First-principles data

At the Stillinger-Weber (force field) level, zinc telluride (ZnTe) (space group F-43m) shows a shear modulus (Hill average) of 19.99 GPa, a Young's modulus (Hill average) of 53.04 GPa, an elastic constant C11 of 72.97 GPa, an elastic constant C12 of 40.18 GPa and an elastic constant C44 of 22.81 GPa. As measured, it has a shear modulus of 23 GPa (polycrystal, 298 K), a Young's modulus of 61.1 GPa, a C11 of 71.34 GPa (cubic, single crystal, 298 K), a C12 of 40.7 GPa (cubic) and a C44 of 31.3 GPa (298 K).

At the PBEsol level, ordered SrZr<sub>0.5</sub>Ti<sub>0.5</sub>O<sub>3</sub> (space group P4/mmm) shows an electron effective mass of 0.58 m_e.

According to MS2, cubic perovskite CsCdF3 (space group Pm-3m) has a volume of 18.1 Å³/atom.

At the PBE+D3(BJ) level, ordered WSe<sub>0.25</sub>Te<sub>1.75</sub> (space group Pm) (+3% biaxial strain in the (001) plane) shows a density of states within about 0.4 eV of the Fermi level of 0.326 states/eV per atom, an energy relative to the unstrained cell of 22.05 meV/atom and a mean in-plane stress, positive in tension of 4.798 GPa.

According to PBEsol, sodium bisulfide (NaHS) (space group P2<sub>1</sub>/m) (+3.6% shear strain between [001] and [010]) has an energy relative to the unstrained cell of 0.434 meV/atom and a shear stress of 0.244 GPa.

According to PET-OMat-S (machine-learned potential), FeMn<sub>2</sub>CGa (space group P4/mmm) has a formation energy of -0.15 eV/atom.

At the PBEsol level, Ta<sub>2</sub>Pt<sub>3</sub>Se<sub>8</sub> (space group Pbam) shows a volume of 22.3 Å³/atom.

According to HSE06@PBE, ordered Na<sub>0.5</sub>Li<sub>0.5</sub>NbO<sub>3</sub> (space group R3) has a theoretical band gap of 5.98 eV.

According to PBE+D3(BJ), ordered GeS<sub>0.25</sub>Se<sub>1.75</sub> (space group C2) (+1.5% biaxial strain in the (010) plane, other dimensions held) (remark: doubtful: it relaxed to a cell whose proportions differ from the given one's by over 8%) has an energy relative to the unstrained cell of 2.491 meV/atom and a mean in-plane stress, positive in tension of 0.976 GPa.

According to PBE, W<sub>4</sub>Ta (space group Fmmm) has a volume of 16.5 Å³/atom.

According to PBEsol, Ga2O3 (space group Pbcn) (+2.4% biaxial strain in the (001) plane) has an energy relative to the unstrained cell of 12.67 meV/atom and a mean in-plane stress, positive in tension of 8.838 GPa.

At the PBEsol level, Zr4CAs4 (space group I4/mmm) (at 2 GPa) shows a change in volume of -2.300 %.

According to PET-OMat-S (machine-learned potential), CdPb<sub>3</sub>Te<sub>4</sub> (space group R-3m) has an elastic constant C44 of 13.92 GPa, a Poisson's ratio (Hill average) of 0.373, a longitudinal speed of sound in a polycrystal of 2.623 km/s, a transverse speed of sound in a polycrystal of 1.181 km/s and an elastic Debye temperature of 122.7 K.

At the MACE-MPA-0 (machine-learned potential) level, ordered Hf<sub>0.5</sub>Zr<sub>1.5</sub>NbN<sub>3</sub> (space group P3m1) shows a formation energy of -1.51 eV/atom.

At the MACE-MPA-0 (machine-learned potential) level, TaTiHf<sub>2</sub>Si<sub>4</sub> (space group Pmm2) shows a lowest optical phonon at the zone centre (negative if imaginary) of -57.20 cm⁻¹.

According to PBEsol, Hf2CuAl3 (space group Cm) (-3% biaxial strain in the (001) plane) has a density of states within about 0.2 eV of the Fermi level of 0.404 states/eV per atom, an energy relative to the unstrained cell of 25.55 meV/atom and a mean in-plane stress, positive in tension of -8.180 GPa.

At the SevenNet-0 (machine-learned potential) level, MnFeCo3Ni3 (space group R-3m) (+1.6% biaxial strain in the (0001) plane) shows an energy relative to the unstrained cell of 4.768 meV/atom and a mean in-plane stress, positive in tension of 4.189 GPa.

At the PBE level, Ni<sub>9</sub>Pt<sub>3</sub>Ta<sub>4</sub> (space group P-6m2) shows a magnetic moment of 0.00 μB/atom.

According to PBE, hafnium mononitride (HfN) (space group F-43m) has a volume of 14.6 Å³/atom. In experiments on HfN (Fm-3m), the volume is 11.53 Å³/atom (diffraction).

At the LDA level, Al2PAs (space group P3m1) (+1% uniaxial strain along [0001]) shows a hole mass (harmonic mean over directions) of 0.343 m_e, an energy relative to the unstrained cell of 0.927 meV/atom and a uniaxial stress, positive in tension of 1.407 GPa.

At the LDA level, ordered In<sub>0.25</sub>Ga<sub>0.75</sub>Se<sub>0.25</sub>S<sub>0.75</sub> (space group P3m1) shows a formation energy of -0.64 eV/atom.

At the PBE level, MnPdPtCo (space group Pmmm) (-2.4% uniaxial strain along [010], other dimensions held) shows a mean distance to the nearest neighbour of 2.652 Å, a shortest distance from Co to its first shell of neighbours of 2.652 Å and a longest distance from Co to its first shell of neighbours of 2.691 Å.

At the HSE06 level, a nanosheet of ordered PbSnI<sub>3.5</sub>Br<sub>0.5</sub> (+4% biaxial strain in its plane) shows an ionization potential of 6.78 eV.

At the PBE level, Mo2CrC2 (space group P4/mbm) shows a magnetic moment of 0.00 μB/atom.

According to LDA, In<sub>6</sub>PAs<sub>3</sub>Sb<sub>2</sub> (space group Cm) has a density of states within about 0.4 eV of the Fermi level of 0.353 states/eV per atom.

At the r2SCAN level, CuZr<sub>3</sub> (space group Pm-3m) shows a lattice constant a of 4.302 Å, a density of 7.033 g/cm³, a mean distance to the nearest neighbour of 3.042 Å, a shortest distance from Cu to its first shell of neighbours of 3.042 Å and a longest distance from Cu to its first shell of neighbours of 3.042 Å.

At the RPBE level, VW2 (space group Fmmm) shows a density of states within about 0.2 eV of the Fermi level of 0.595 states/eV per atom and a mean Fermi velocity of 5.779 10⁵ m/s.

According to PBE, SnZrBa<sub>2</sub>O<sub>6</sub> (space group Fm-3m) (-1% biaxial strain in the (001) plane) has a density of 6.555 g/cm³, a mean distance to the nearest neighbour of 2.260 Å, a shortest distance from Zr to its first shell of neighbours of 2.089 Å, a longest distance from Zr to its first shell of neighbours of 2.119 Å and a strain normal to the (001) plane of 0.649 %.

At the LDA level, cubic BaSnO3 (space group Pm-3m) (started as P4mm) shows a theoretical band gap of 0.33 eV. Experimentally, it has a band gap of 3.1 eV (perovskite).

According to WC, Sn3C2Ge (space group P3m1) (remark: doubtful: it includes the strain energy of another functional's geometry) has a formation energy of 0.76 eV/atom.

According to TPSS, SnCd<sub>3</sub>Te<sub>4</sub> (space group Imma) has a density of states within about 0.4 eV of the Fermi level of 0.221 states/eV per atom.

At the PBEsol level, PbPd<sub>2</sub>ZrCa (space group Cmmm) (at 3 GPa) shows a volume of 20.0 Å³/atom.